{"formula": "LaSO", "sg": "Cmce", "case": "uniaxial [100] strain of +1.5%, laterally clamped", "xc": "MACE-MPA-0 (machine-learned potential)", "lowest optical phonon at the zone centre (negative if imaginary) [cm⁻¹]": 102.6}
{"formula": "Ge4SSe3", "sg": "Pm", "xc": "GLLB-SC", "electron effective mass [electron masses]": 0.26}
{"formula": "Li2CdGeS4", "sg": "Pmn21", "experiment": "volume = 21.10 Å³/atom (296 K, diffraction)", "xc": "DFT (r2SCAN)", "volume [Å³ per atom]": 21.3}
{"formula": "Fe2RhNi", "sg": "P4/mmm", "xc": "WC", "magnetic moment [μB per atom]": 1.88}
{"formula": "CdSiS3", "case": "sheet", "xc": "DFT (PBE)", "remark": "doubtful: it includes the strain energy of another functional's geometry", "formation energy [eV per atom]": -0.24}
{"formula": "anatase HfO2", "sg": "I41/amd", "experiment": "HfO2 (P21/c): volume = 11.53 Å³/atom (diffraction)", "xc": "SevenNet-l3i5 (machine-learned potential)", "volume [Å³ per atom]": 14.2}
{"formula": "Sc3Ni4Ge2Si2", "sg": "Immm", "xc": "DFT (PBE)", "volume [Å³ per atom]": 14.7}
{"formula": "ZrSSe", "case": "two-dimensional (2D) nanosheet, using the SnSSe cell parameters", "xc": "DFT (PBE)", "remark": "doubtful", "electron affinity [eV]": 5.05}
{"formula": "Cu2Pt", "sg": "Immm", "xc": "SCAN", "calculated band gap [eV]": 0.00}
{"formula": "Ag2CoGeO4", "sg": "P-3m1", "xc": "PBE+D3(BJ)", "elastic constant C33 [GPa]": 52.52, "elastic constant C44 [GPa]": 3.13}
{"formula": "MgZnO2", "sg": "R3m", "case": "at 4 GPa", "experiment": "MgZnO2 (alloy, P63mc): band gap = 4.5 eV (film)", "xc": "rSCAN", "calculated smallest direct gap [eV]": 2.285}
{"formula": "ordered W0.5Mo0.5O2", "sg": "Cm", "case": "under 4 GPa", "xc": "GW (G₀W₀@PBE)", "calculated smallest direct gap [eV]": 2.093}
{"formula": "kagome LuMn6Sn6", "sg": "P6/mmm", "xc": "DFT (r2SCAN)", "magnetic moment [μB per atom]": 1.35}
{"formula": "Sr6Co2Rh3O15", "sg": "R32", "xc": "DFT (r2SCAN)", "largest spin moment on one atom [μB]": 0.800}
{"formula": "dolomite-type BaB2TiO6", "xc": "HSEsol", "calculated smallest direct gap [eV]": 4.199}
{"formula": "HfZrS3O", "sg": "Amm2", "xc": "DFT (PBE)", "formation energy [eV per atom]": -1.90}
{"formula": "TaNbAsP", "sg": "Imm2", "case": "-1% biaxial strain in the (001) plane", "xc": "DFT (PBE)", "volume [Å³ per atom]": 16.6}
{"formula": "LiCaAlF6", "sg": "P-31c", "experiment": "band gap = 12.65 eV (single crystal, synchrotron VUV reflection and luminescence excitation spectra)", "xc": "PBE0@PBE", "calculated smallest direct gap [eV]": 10.70}
{"formula": "VPtSe2Te2", "sg": "P3m1", "xc": "rev-vdW-DF2", "formation energy [eV per atom]": -0.38}
{"formula": "NbMo2ReS8", "case": "two-dimensional (2D) nanosheet", "xc": "hybrid DFT (HSE06)", "electron affinity [eV]": 4.34}
{"formula": "ZrMoN2", "sg": "P-3m1", "case": "-4.5% biaxial strain in the (0001) plane", "xc": "LAK", "calculated band gap [eV]": 0.00}
{"formula": "SrTaNO2", "sg": "Pmc21", "xc": "DFT (PBEsol)", "density [g/cm³]": 7.989, "mean distance to the nearest neighbour [Å]": 2.081, "lattice constant a [Å]": 3.966, "lattice constant b [Å]": 5.742, "lattice constant c [Å]": 5.742, "shortest distance from Ta to another atom [Å]": 1.903}
{"formula": "WNbMo2", "sg": "P2/m", "xc": "revPBE", "volume [Å³ per atom]": 16.6}
{"formula": "HfPtSe10", "case": "two-dimensional (2D) nanosheet", "xc": "DFT (PBE)", "calculated band gap [eV]": 0.00}
{"formula": "LuGa2AlO6", "sg": "R3", "xc": "MACE-MPA-0+D3(BJ) (machine-learned potential)", "volume [Å³ per atom]": 10.2}
{"formula": "La4Al3FeO12", "sg": "Im-3m", "xc": "DFT (PBE)", "density [g/cm³]": 6.617, "mean distance to the nearest neighbour [Å]": 2.059}
{"formula": "WMo3N4", "sg": "P2/m", "xc": "r2SCAN+D3(BJ)-ATM", "remark": "doubtful: it includes the strain energy of another functional's geometry", "formation energy [eV per atom]": -0.48}
{"formula": "ordered Hf2.5Zr0.5CN2", "sg": "P-3m1", "xc": "MACE-MPA-0 (machine-learned potential)", "formation energy [eV per atom]": -1.55}
{"formula": "ScInN2", "sg": "P3m1", "xc": "DFT (PBEsol)", "static dielectric constant": 13.0}
{"formula": "PtSeS", "sg": "P-3m1", "case": "on the lattice of HfSeS", "xc": "DFT-LDA", "calculated smallest direct gap [eV]": 0.841}
{"formula": "ordered W0.5Mo0.5S2", "case": "two-dimensional (2D) nanosheet, both in-plane lattice constants changed by -0.75%", "xc": "DFT (PBEsol)", "hole mass (harmonic mean over directions) [m_e]": 0.506, "energy relative to the unstrained cell [meV/atom]": 2.064, "mean in-plane stress, positive in tension [N/m]": -1.385}
{"formula": "BeCd2HgTe4", "sg": "Pm", "case": "+1.5% equibiaxial strain in (010), other strain components zero", "xc": "DFT (PBE)", "electron effective mass [electron masses]": 0.06}